Compound	Symmetry	Case	Method	Remark	Result	lab value
In2GeHfO7	Cm	-	MACE-MPA-0 (machine-learned potential)	-	G_VRH 40.00 GPa; Young's modulus (Voigt–Reuss–Hill average) 107.1 GPa; νH 0.339; polycrystalline longitudinal sound velocity 5.181 km/s; transverse acoustic velocity vT in polycrystalline form 2.557 km/s; Debye temperature from elastic constants 349.5 K	-
GaAlP2	P-4m2	+1.5% biaxial strain in the (001) plane, other dimensions held	RPBE	-	ΔE vs. the undeformed cell 5.149 meV/atom; average of the two in-plane principal stresses (tension taken as positive) 2.467 GPa	-
AuAlS2	R3m	-	PET-OMat-S (machine-learned potential)	-	G_VRH 7.52 GPa; Young's modulus (Voigt–Reuss–Hill average) 21.01 GPa; elastic constant C11 108.7 GPa; elastic constant C12 98.01 GPa; elastic constant C13 5.41 GPa; elastic constant C33 19.64 GPa	-
SnGe3SSe3	Pm	at 2 GPa	LDA	-	computed minimum direct energy gap 0.724 eV	-
Ti2ZrHfSe8	#25	-	PBE+rVV10L	doubtful: the average over energy may be far from the value at the Fermi level itself, and can even change the other way	mean density of states in a window of roughly ±0.4 eV centred on EF 0.340 states/eV per atom	-
VTiHf2O8	#8	uniaxial ε_[001] = -2.25%, ε⊥ = 0	CHGNet 0.3.0+D3(BJ) (machine-learned potential)	-	ΔE vs. the undeformed cell 5.576 meV/atom; uniaxial stress (tension positive) -6.235 GPa	-
SiGa	#119	-	PBEsol	-	mean density of states in a window of roughly ±0.2 eV centred on EF 0.413 states/eV per atom; Fermi velocity averaged over the Fermi surface 11.94 10⁵ m/s	-
alpha-NiS	P63/mmc	-2.4% biaxial strain in the (0001) plane	PBEsol	-	ε⊥ (normal to the (0001) plane) 2.627 %	-
1T-SnSe2	-	under an applied pressure of 8 GPa	PET-OMat-S+D3(BJ) (machine-learned potential)	without LO-TO splitting	top zone-centre optical mode 240 1/cm	-
Hf2CN	#227	-	LAK	-	mean density of states in a window of roughly ±0.4 eV centred on EF 0.202 states/eV per atom	-
BiSbTe3	-	two-dimensional structure	PBEsol	-	electron affinity 4.37 eV	-
gamma-Mg2GeO4	-	-	PBEsol	-	computed bandgap 3.23 eV	Mg2GeO4 (spinel, Fd-3m): optical gap 5.1 eV (film, spectroscopic ellipsometry)
rock-salt TlBr	Fm-3m	-	r2SCAN	-	mean atomic volume 37.3 Å^3/atom	TlBr (Pm-3m): volume 31.52 Å³/atom (diffraction)
perovskite MnRbF3	-	-	PBEsol	doubtful	hole effective mass (harmonic mean over directions) 2.861 m0	-
Ni4Fe	#12	-	PBE	-	cell length a 8.297 Å; cell length b 2.491 Å; lattice parameter c 6.134 Å; density 8.737 g/cm^3; nearest-neighbor distance averaged over all atoms 2.490 Å; angle between the a and c axes of the conventional cell 119.3 degrees	Fe0.2Ni0.8 (alloy, fcc, Fm-3m): density 8.65 g/cm³ (298 K)
WSiC2	#8	biaxially strained by -2.4% in the (001) plane, cell otherwise fixed	r2SCAN	-	mean density of states in a window of roughly ±0.4 eV centred on EF 0.300 states/eV per atom; ΔE vs. the undeformed cell 25.77 meV/atom; average of the two in-plane principal stresses (tension taken as positive) -15.34 GPa	-
ZrHf2GeSe8	#160	-	MACE-MPA-0 (machine-learned potential)	without LO-TO splitting	top zone-centre optical mode 215 1/cm	-
stannite Cu2CdSnS4	I-42m	-	r2SCAN	-	frequency of the lowest Γ-point optical mode (negative values denote imaginary frequencies) 59.30 1/cm	-
PtRhW6	#123	-	r2SCAN	-	mean atomic volume 15.5 Å^3/atom	-
parascandolaite (MgKF3)	-	-	PBE	-	mean atomic volume 13.3 Å^3/atom	volume 12.67 Å³/atom (diffraction)
CuGaOTe	P3m1	at 3 GPa	PBEsol	-	mean density of states in a window of roughly ±0.2 eV centred on EF 0.480 states/eV per atom; Fermi velocity averaged over the Fermi surface 4.537 10⁵ m/s	-
ZrS2	#137	-	PBEsol	-	mean atomic volume 20.0 Å^3/atom	-
TiWC2	P4/mmm	-	r2SCAN	-	mean density of states in a window of roughly ±0.2 eV centred on EF 0.360 states/eV per atom; Fermi velocity averaged over the Fermi surface 7.316 10⁵ m/s; G_VRH 234.7 GPa; Young's modulus (Voigt–Reuss–Hill average) 569.7 GPa; elastic constant C11 634.4 GPa; elastic constant C12 228.1 GPa	-
hcp Ag	-	biaxially strained by +2.4% in the (10-10) plane, cell otherwise fixed	WC	-	mean density of states in a window of roughly ±0.2 eV centred on EF 0.292 states/eV per atom; Fermi velocity averaged over the Fermi surface 13.08 10⁵ m/s	-
Al2GaB2N5	#160	R3m ordered phase, 12% dissimilar pairs	PBEsol	-	formation energy -0.89 eV per atom	-
WSnS4	Imma	-	PBEsol	-	cell length a 6.650 Å; cell length b 7.557 Å; lattice parameter c 10.66 Å; density 5.342 g/cm^3; nearest-neighbor distance averaged over all atoms 2.425 Å; shortest bond length from S to its first coordination sphere 2.364 Å	-
Cs2Se	P21/c	-	HSE06@PBE	-	computed bandgap 2.67 eV	-
NiPd	#221	-	r2SCAN	-	mean density of states in a window of roughly ±0.2 eV centred on EF 0.954 states/eV per atom; Fermi velocity averaged over the Fermi surface 4.230 10⁵ m/s; spin polarization near the Fermi level -78.44 %; highest spin moment of any atom 0.990 μB	-
Co4Mn3WP4	#6	biaxially strained by +0.75% in the (100) plane	PBE	-	mean atomic volume 11.7 Å^3/atom	-
Y2PF3	#65	-	GW (G0W0 from PBE)	-	computed minimum direct energy gap 2.585 eV	-
Pb3Eu	#123	+1.8% [110]/[001] shear strain	MACE-MPA-0 (machine-learned potential)	-	ΔE vs. the undeformed cell 0.678 meV/atom; τ_shear 0.394 GPa	-
HfNiSi	F-43m	+3% biaxial strain in the (001) plane	SevenNet-0 (machine-learned potential)	-	ΔE vs. the undeformed cell 19.96 meV/atom; average of the two in-plane principal stresses (tension taken as positive) 6.436 GPa	-